Calculated properties

| Formula | Space group | Case | Method | Remark | Result | experimental value |
|---|---|---|---|---|---|---|
| cherepanovite (rhodium monoarsenide) | - | - | PBEsol, at 300 K with vibrations | - | PBEsol volume at 300 K including vibrational effects 15.45 Å^3/atom | volume 15.09 Å³/atom (diffraction) |
| Ba<sub>2</sub>O | Ibam | - | HSE06 hybrid DFT | - | calculated E<sub>gap</sub> 0.00 eV | - |
| ReTeS | F-43m | - | r2SCAN+rVV10 | - | total magnetic moment per atom 0.00 μB/atom | - |
| CaBaNCl | R3m | - | r2SCAN+rVV10 | without LO-TO splitting | highest optical phonon frequency at Γ 418 cm^-1 | - |
| Al<sub>2</sub>CaSi<sub>2</sub> | P-3m1 | - | r2SCAN meta-GGA | - | volume per atom 21.1 Å^3/atom | volume 21.11 Å³/atom (diffraction) |
| Ga<sub>2</sub>InAsP<sub>2</sub> | Imm2 | - | r2SCAN+rVV10 | - | effective hole mass m<sub>h</sub>* along the direction of largest mass 3.03 m_0; splitting between the top two valence bands at the VBM 0.14 eV; smallest vertical gap to the next band up among states near the conduction band edge 0.36 eV; minimum VB1–VB2 splitting over states near the VBM 0.08 eV; abs(E<sub>c</sub>↑ − E<sub>c</sub>↓) 0.00 eV; energy separation between the VBM and the opposite-spin valence band edge 0.00 eV | - |
| Ba2TaSbO6 | R3 | - | HSE06 hybrid DFT | - | calculated E<sub>gap</sub> 3.66 eV | - |
| SnInBaH | P3m1 | - | r2SCAN meta-GGA | - | calculated Kane energy at the minimum direct band gap 12.56 eV | - |
| Zr<sub>2</sub>MgN<sub>2</sub>I<sub>4</sub> | C2/m | - | r2SCAN meta-GGA | - | electronic part of the relative permittivity (ε<sub>el</sub>) 5.39 | - |
| TiN (titanium mononitride) | - | - | r2SCAN+rVV10 | - | total magnetic moment per atom 0.00 μB/atom | - |
| Ga<sub>2</sub>Pd<sub>3</sub>La | P6mm | - | r2SCAN meta-GGA | - | volume per atom 18.4 Å^3/atom | - |
| BiRhDy | F-43m | - | r2SCAN meta-GGA | - | volume per atom 24.1 Å^3/atom | - |
| WC-type tantalum mononitride | - | - | PET-OMAD, Reuss's bound at 300 K, on a structure that the potential relaxed and DFT didn't | - | MLFF Reuss bound on the bulk modulus at T = 300 K 303.3 GPa | bulk modulus 369 GPa (powder, synchrotron XRD in a diamond anvil cell to 41 GPa) |
| NaBe2As2 | Pnma | - | r2SCAN+rVV10 | - | energy width ΔE of the transparent range above the lowest plasmon resonance 0.00 eV; spectral width of the hyperbolic region 0.00 eV; CIELAB chroma C*<sub>ab</sub> 30; CIE L* 62; a* value 4; CIELAB yellow-blue coordinate b* 29 | - |
| CdZr | P4/nmm | - | r2SCAN meta-GGA | - | volume per atom 21.8 Å^3/atom | - |
| CaZn2N2 | P-3m1 | temperature: 300, grain: 50 | Boltzmann equation in PET-MAD (on a structure that the potential relaxed and DFT didn't) | - | phonon mean free path at which the normalized cumulative κ<sub>L</sub> reaches 0.5 (BTE with an MLFF, T = 300 K) 33.1 nm; direction-averaged κ<sub>L</sub> for 50 nm grains at 300 K from the phonon BTE with an MLIP 5.5 W/mK | - |